Simulation summary

According to r²SCAN, CrFe4Pd (space group F-43m) has an a-axis length of 6.848 Å, a calculated density of 7.896 g cm⁻³ and an average nearest-neighbor distance ⟨dNN⟩ of 2.551 Å. According to WC, hexagonal FeGe (-3.6% [1-100] uniaxial strain) has a net spin moment of 0.68 Bohr magnetons per atom. In experiments on FeGe (P213), the net moment is 0.5 μB/atom (on a bulk sample). According to HSE06, AuGeTe4 (space group C2/m) has a K0 of 42 GPa. At the MACE-MPA-0+D3(BJ) (machine-learned potential) level, NaFeO3 (space group R-3) shows an atomic volume of 11.7 Å³/atom.